DFT results

Within PET-OMat-S (machine-learned potential), HfZr2Pt4Ge4 (Immm) is found to have a lowest zone-centre optic mode frequency (negative when imaginary) of 25.92 cm^-1. C₂H₃AgClN (No. 11) (at 4.5 GPa) was studied in GLLB-SC, where its calculated bandgap equals 5.05 eV. Within SCAN, PtAgCuAl (No. 47) (+1.6% biaxial strain in the (001) plane) is found to have a mean density of states in a window of roughly ±0.2 eV centred on EF of 0.342 states/eV per atom and a mean Fermi velocity ⟨vF⟩ of 7.639 10⁵ m/s. Mg₄CuS₅ (No. 71) was studied in r2SCAN meta-GGA, where its E_f equals -1.32 eV/atom. U₂RuGa₈ (No. 123) (+2.4% uniaxial strain along [001], other dimensions held) was studied in HSE06 hybrid DFT (remark: not the ground state), where its mean density of states in a window of roughly ±0.4 eV centred on EF equals 0.317 states/eV per atom and its near-EF spin polarization equals -4.17 %. Within BEEF-vdW, MgVGaO₄ (No. 74) is found to have a magnetic moment of 0.29 μ_B/atom. Within rev-vdW-DF2, H₂Zn₂O₃ (No. 164) is found to have an elastic constant C33 of 86.84 GPa, an elastic constant C44 of 16.74 GPa and a Poisson's ratio (Hill) of 0.311. Ga2PN (Pmc21) was studied in evGW0@r2SCAN, where its calculated direct band gap equals 1.313 eV. KGaTe₂ (No. 66) was studied in PET-MAD-S 1.6 (machine-learned potential) (remark: without LO-TO splitting), where its top zone-centre optical mode equals 237 cm^-1. Within MACE-MPA-0 (machine-learned potential), BeZnSn2As4 (I-42m) is found to have a lowest zone-centre optic mode frequency (negative when imaginary) of 72.42 cm^-1. Within r2SCAN meta-GGA, Fe3Pd2Ni (Imma) is found to have a mean atomic volume of 12.9 Å^3/atom. Within DFT (PBEsol), Cr₂Ru₃Sn (No. 123) (on the lattice of Cr2Ru3Al) is found to have a magnetic moment of 0.45 μ_B/atom. Within HISS, YRuPO (No. 129) is found to have a calculated bandgap of 0.00 eV. In₃Al₂PSb₄ (No. 5) (-3% biaxial strain in the (001) plane) was studied in PET-OMAD-S (machine-learned potential), where its E_strained − E_unstrained equals 13.48 meV/atom and its average in-plane stress (tensile positive) equals -2.417 GPa. FeRh₂Al (No. 123) (spins 120° spiral) was studied in DFT (PBEsol), where its average nearest-neighbor distance equals 2.564 Å. ZrCo₃Al₂ (No. 123) was studied in DFT (PBEsol), where its lowest zone-centre optic mode frequency (negative when imaginary) equals 116.5 cm^-1. Within HSE06 hybrid DFT, Hf₅C₄O (No. 71) is found to have a mean atomic volume of 12.4 Å^3/atom. W2MoS4Te2 (Cm) (-1% uniaxial strain along [010]) was studied in rev-vdW-DF2, where its harmonic mean of the directional hole effective masses equals 0.935 m0, its E_strained − E_unstrained equals 1.241 meV/atom and its uniaxial stress (tension positive) equals -1.884 GPa. Pd₃In (No. 221) (-0.8% uniaxial strain along [111]) was studied in HSE03, where its mean density of states in a window of roughly ±0.2 eV centred on EF equals 0.512 states/eV per atom and its mean Fermi velocity ⟨vF⟩ equals 5.395 10⁵ m/s. C₁₆H₁₆N₂O₄ (No. 2) was studied in rVV10, where its mean atomic volume equals 9.0 Å^3/atom. In experiments on it, the volume is 9.31 Å³/atom (296 K, diffraction). Within r2SCAN meta-GGA, Hf₂CoNiSi₂Ge₂ (No. 6) (Pm order with 75% unlike pairs) is found to have a mean atomic volume of 14.7 Å^3/atom. Within DFT (PBEsol), CrFePt₂ (No. 12) is found to have a mean atomic volume of 13.2 Å^3/atom. Within r2SCAN+D3(BJ), C8H7BrO2 (P-1) (at 4 GPa) (remark: doubtful: two programs disagree under rVV10) is found to have a harmonic mean of the directional hole effective masses of 2.079 m0. CaPbSn₂O₆ (No. 123) was studied in HSE06@PBE, where its calculated direct band gap equals 4.394 eV. Within DFT (PBEsol), Sr4Ir4Ga2SiGe (I4mm) is found to have a mean atomic volume of 22.6 Å^3/atom. Pb₄Sn₂S₃Se₃ (No. 8) was studied in MS-PBEl, where its harmonic mean of the directional hole effective masses equals 0.141 m0. Within HISS+SOC, Ga7AsSb6 (I-4m2) is found to have a calculated direct band gap of 0.779 eV. Within GAM, Sc₄SnTe₃ (No. 221) (on the lattice of Sc4GeTe3) is found to have a mean density of states in a window of roughly ±0.2 eV centred on EF of 0.512 states/eV per atom, a polycrystalline shear modulus in the Voigt-Reuss-Hill approximation of 26.14 GPa, a VRH Young's modulus of 69.14 GPa, an elastic constant C11 of 155.7 GPa, an elastic constant C12 of 19.54 GPa and an elastic constant C44 of 11.97 GPa. Ta₂NbW₈ (No. 12) (at 6 GPa) was studied in DFT (PBEsol), where its mean atomic volume equals 15.8 Å^3/atom. Within mBEEF, AlTaNi₂ (No. 123) is found to have an E_f of -0.50 eV/atom. Hf₃Pt (No. 63) (on the lattice of Hf3Co) was studied in r2SCAN+rVV10, where its mean density of states in a window of roughly ±0.2 eV centred on EF equals 0.993 states/eV per atom. Within vdW-DF3-opt1, WCuRu₃ (No. 8) is found to have a mean density of states in a window of roughly ±0.2 eV centred on EF of 0.797 states/eV per atom.